Computed values

formula, space group, system, theory, result, expt.
ordered Hf₀.₅Ti₀.₅O₂, "Cm, #8", -, r²SCAN, volume 13.3 Å^3/atom, -
TaMoSe₄ (tantalum molybdenum selenide), "P6̄m2, #187", on the lattice of TaMoS4, GGA-PBE, "near-Fermi-level density of states (DOS, window half-width ≈ 0.2 eV) 0.465 states/eV per atom", -
Co₄HfZrSi₄ (cobalt hafnium zirconium silicide), "C2/m, #12", -2.4% biaxial strain in the (001) plane, GGA-PBEsol, computed VBM–CBM gap 0.00 eV, -
Au₂Pb intermetallic, "Fd3̄m, #227", -, PET-OMAD-S (machine-learned potential), volume 20.9 Å^3/atom, volume = 20.75 Å³/atom (diffraction)